Simulation summary

Formula; Space group; Theory; Result; experimental value
LiLa2FeO6; R-3, no. 148; r2SCAN+U; "maximum local moment m_max 2.65 Bohr magnetons; magnetization 0.00 T; E(lowest non-FM order) − E(FM) -9 meV per magnetic atom"; -
FeCuSb; P4/nmm, no. 129; r²SCAN; "maximum local moment m_max 2.82 Bohr magnetons; magnetization 0.63 T; Fermi-level spin polarization magnitude 22 %; E(lowest non-FM order) − E(FM) 17 meV per magnetic atom"; ordered moment 1.5 μB (for Fe, neutron powder diffraction), saturation moment per atom 0.5667 μB (polycrystal, 2 K, SQUID magnetometry)
MnNiSn; F-43m; r²SCAN; "maximum local moment m_max 3.83 Bohr magnetons; magnetization 0.85 T; Fermi-level spin polarization magnitude 17 %; E(lowest non-FM order) − E(FM) 86 meV per magnetic atom"; -
FeAl3O6; Pm; r²SCAN; "maximum local moment m_max 3.84 Bohr magnetons; magnetization 0.00 T; E(lowest non-FM order) − E(FM) -152 meV per magnetic atom"; -
MnGaGe; P4/nmm, no. 129; GGA-PBE; "maximum local moment m_max 2.14 Bohr magnetons; magnetization 0.53 T; Fermi-level spin polarization magnitude 13 %; E(lowest non-FM order) − E(FM) 14 meV per magnetic atom"; ordered moment 1.66 μB (Cu2Sb type, for Mn, M(I) site), saturation magnetisation 0.417 T (293 K)
Na5FeO3; Cmc21, no. 36; r²SCAN; "maximum local moment m_max 2.50 Bohr magnetons; magnetization 0.00 T; E(lowest non-FM order) − E(FM) -6 meV per magnetic atom"; -
Mn3CoP4; Pm; r²SCAN; "maximum local moment m_max 2.36 Bohr magnetons; magnetization 0.00 T; Fermi-level spin polarization magnitude 0.0 %; E(lowest non-FM order) − E(FM) -29 meV per magnetic atom"; -
MnPt2B; C2/m, no. 12; GGA-PBE; "maximum local moment m_max 3.51 Bohr magnetons; magnetization 0.00 T; Fermi-level spin polarization magnitude 0.0 %; E(lowest non-FM order) − E(FM) -116 meV per magnetic atom"; -
NiTcF6; P42nm; r²SCAN; "maximum local moment m_max 1.71 Bohr magnetons; magnetization 0.12 T; E(lowest non-FM order) − E(FM) -15.4 meV per magnetic atom"; -
MgMn2Rh3O8; R-3m, no. 166; r²SCAN; "maximum local moment m_max 3.79 Bohr magnetons; magnetization 0.00 T; Fermi-level spin polarization magnitude 0.0 %; E(lowest non-FM order) − E(FM) -11 meV per magnetic atom"; -
VF3 (vanadium(III) fluoride); Pnma, no. 62; r2SCAN+U; "maximum local moment m_max 1.54 Bohr magnetons; magnetization 0.45 T; E(lowest non-FM order) − E(FM) 5 meV per magnetic atom"; -
BaFeO2; P4/mmm, no. 123; r2SCAN+U; "maximum local moment m_max 3.40 Bohr magnetons; magnetization 0.00 T; E(lowest non-FM order) − E(FM) -104 meV per magnetic atom"; -